Task: estimate the r²SCAN+rVV10 result for the rhombohedral CdIn₄As₄Se (11-26) surface [R3m].
Answer: surface energy σ 0.84 J m-2

Task: estimate the r2SCAN result for ScZr2N4 [I-42d].
Answer: density 6.18 g/cm^3, atomisation energy per atom 6.50 eV atom⁻¹ and total DOS at the Fermi energy 0.41 per eV per atom

Q: What does PBEsol give for tetragonal WPtAg [P4/nmm]?
A: The atomic volume is 15.7 A^3/atom.

Task: estimate the r2SCAN result for the trigonal Zr₈N₉ (0001) surface [P-3m1] (remark: on (0001), O next to Zr, H to N and Zr).
Answer: dissociative adsorption barrier of gas-phase H₂O (r2SCAN) 0.06 eV, r2SCAN activation energy for dissociation of adsorbed H₂O 0.50 eV and transition-state energy E_TS for dissociative adsorption of H₂O (r²SCAN) 0.06 eV

Task: estimate the r2SCAN result for tetragonal Y₃Pd₁₅Bi₂ [P4/mmm].
Answer: atomic volume 17.2 A^3/atom

Q: What does r2SCAN give for Ta3Co2Au3 [P4/mmm]?
A: The K_0 is 183 GPa.

Task: estimate the r²SCAN+rVV10 result for monoclinic Rb₂GdYO₄ [P2/m].
Answer: net magnetization 0.00 μ_B/atom

Q: What does r2SCAN give for monoclinic La₂Hf₃Nb₂N₇ [Pm]?
A: The modulus of rigidity (G) is 137 GPa and the modulus of elasticity in tension is 341 GPa.

Task: estimate the HSE06 result for trigonal BaAl₂O₄ [P-31m].
Answer: calculated minimum direct energy gap 6.10 eV
Experimentally, BaAl2O4 (P63) has a band gap of 5.8 eV (approximate).

Q: What does r2SCAN give for the orthorhombic Tm₃Rh₂Ge₂ (111) surface [Pbcm]?
A: The work function φ is 3.22 eV.

Task: estimate the r²SCAN+rVV10 result for monoclinic SnIrTe [P2₁/c].
Answer: atomic volume 22.4 A^3/atom

Q: What does r2SCAN give for tetragonal SrTi₃SiN₂ [P4/nmm]?
A: The density is 4.33 g/cm^3, the decomposition energy (negative if stable) is 71 meV atom⁻¹, the atomisation energy per atom is 5.63 eV atom⁻¹ and the total DOS at the Fermi energy is 0.61 per eV per atom.

Task: estimate the r²SCAN+rVV10 result for orthorhombic ordered W₀.₅Mo₀.₅Se₂ [Pmma].
Answer: ΔH_f -0.69 eV atom⁻¹

Task: estimate the r²SCAN+U result for orthorhombic MnO₂ [Pbcn].
Answer: largest local moment 2.51 Bohr magnetons, volume magnetization μ_0M 0.00 T and min(E_non-FM) − E_FM -13 meV per magnetic atom
Experiment gives MnO2 (rutile, P42/mnm) an ordered moment of 2.34 μB (for Mn, neutron scattering).

Task: estimate the r2SCAN result for monoclinic Rb₆K₂Na₃InAl₄F₂₄ [Cm].
Answer: density 3.80 g/cm^3, decomposition energy (negative if stable) 22 meV atom⁻¹ and atomisation energy per atom 4.56 eV atom⁻¹

Task: estimate the r2SCAN result for Mg3AsN [Cmcm].
Answer: ΔH_f -0.71 eV atom⁻¹